Simulation summary

MnAs2S4 (space group Ibam)
functional: r²SCAN+rVV10
largest site-resolved magnetic moment: 4.09 μ_B
saturation magnetic polarisation Js: 0.00 T
energy of the lowest non-ferromagnetic order relative to the ferromagnetic state: -152 meV per magnetic atom

U2FeSb4 (space group P-4m2)
functional: GGA-PBE
largest site-resolved magnetic moment: 1.83 μ_B
saturation magnetic polarisation Js: 0.00 T
abs((N_↑ − N_↓)/(N_↑ + N_↓)) at EF: 0.0 %

Cr4Ru3Pt9 (space group I4/mmm)
functional: GGA-PBE
largest site-resolved magnetic moment: 2.39 μ_B
saturation magnetic polarisation Js: 0.37 T
abs((N_↑ − N_↓)/(N_↑ + N_↓)) at EF: 41 %
energy of the lowest non-ferromagnetic order relative to the ferromagnetic state: 51 meV per magnetic atom

SrMn2SiP (space group P4/mmm)
functional: r²SCAN
largest site-resolved magnetic moment: 3.58 μ_B
saturation magnetic polarisation Js: 0.00 T
abs((N_↑ − N_↓)/(N_↑ + N_↓)) at EF: 0.0 %
energy of the lowest non-ferromagnetic order relative to the ferromagnetic state: -263 meV per magnetic atom

HeCoF3 (space group I4/mcm)
functional: r²SCAN+U
largest site-resolved magnetic moment: 3.09 μ_B
saturation magnetic polarisation Js: 0.00 T
energy of the lowest non-ferromagnetic order relative to the ferromagnetic state: -207 meV per magnetic atom

beta-TiCl3
functional: r²SCAN+U+rVV10
largest site-resolved magnetic moment: 0.73 μ_B
saturation magnetic polarisation Js: 0.00 T
energy of the lowest non-ferromagnetic order relative to the ferromagnetic state: -233.4 meV per magnetic atom

Ba3Ti2Tc2O11 (space group C2/m)
functional: r²SCAN+U
largest site-resolved magnetic moment: 1.49 μ_B
saturation magnetic polarisation Js: 0.00 T
energy of the lowest non-ferromagnetic order relative to the ferromagnetic state: -389.1 meV per magnetic atom

Cu2Cr5Se8 (space group R-3m)
functional: r²SCAN+rVV10
largest site-resolved magnetic moment: 3.41 μ_B
saturation magnetic polarisation Js: 0.65 T
abs((N_↑ − N_↓)/(N_↑ + N_↓)) at EF: 99 %
energy of the lowest non-ferromagnetic order relative to the ferromagnetic state: 25.2 meV per magnetic atom

K2HgPdF6 (space group Fm-3m)
functional: r²SCAN
largest site-resolved magnetic moment: 1.31 μ_B
saturation magnetic polarisation Js: 0.00 T
energy of the lowest non-ferromagnetic order relative to the ferromagnetic state: -68 meV per magnetic atom

MnPt (space group Imma)
functional: r²SCAN
largest site-resolved magnetic moment: 4.03 μ_B
saturation magnetic polarisation Js: 0.00 T
abs((N_↑ − N_↓)/(N_↑ + N_↓)) at EF: 0.0 %
energy of the lowest non-ferromagnetic order relative to the ferromagnetic state: -194 meV per magnetic atom
lab value: MnPt (P4/mmm): ordered moment = 4.3 μB (powder, for Mn, 295 K, neutron diffraction)

TiMnNi2Sb2 (space group I-42d)
functional: GGA-PBE
largest site-resolved magnetic moment: 3.85 μ_B
saturation magnetic polarisation Js: 0.00 T
energy of the lowest non-ferromagnetic order relative to the ferromagnetic state: -35 meV per magnetic atom

LiMn2AsO6 (space group P1)
functional: r²SCAN+U
largest site-resolved magnetic moment: 4.10 μ_B
saturation magnetic polarisation Js: 0.00 T
energy of the lowest non-ferromagnetic order relative to the ferromagnetic state: -14 meV per magnetic atom

Cr2VTe4 (space group C2/m)
functional: GGA-PBE
largest site-resolved magnetic moment: 2.80 μ_B
saturation magnetic polarisation Js: 0.22 T
abs((N_↑ − N_↓)/(N_↑ + N_↓)) at EF: 55 %
energy of the lowest non-ferromagnetic order relative to the ferromagnetic state: -13 meV per magnetic atom

AgCuF3 (space group Pnma)
functional: GGA-PBE
largest site-resolved magnetic moment: 0.62 μ_B
saturation magnetic polarisation Js: 0.00 T
energy of the lowest non-ferromagnetic order relative to the ferromagnetic state: -59 meV per magnetic atom

CoFeSeS3 (space group Pm)
functional: r²SCAN
largest site-resolved magnetic moment: 1.12 μ_B
saturation magnetic polarisation Js: 0.13 T
abs((N_↑ − N_↓)/(N_↑ + N_↓)) at EF: 100 %
energy of the lowest non-ferromagnetic order relative to the ferromagnetic state: 20 meV per magnetic atom

CeMgOsSi (space group P4/nmm)
functional: r²SCAN
largest site-resolved magnetic moment: 1.00 μ_B
saturation magnetic polarisation Js: 0.00 T
abs((N_↑ − N_↓)/(N_↑ + N_↓)) at EF: 0.0 %
energy of the lowest non-ferromagnetic order relative to the ferromagnetic state: -5 meV per magnetic atom